C3H3O2N4I (P-1): calculated and measured properties

Volume
- calculated, r²SCAN+rVV10: 12.46 Å³/atom
- measured: 13.07 Å³/atom (150 K, diffraction)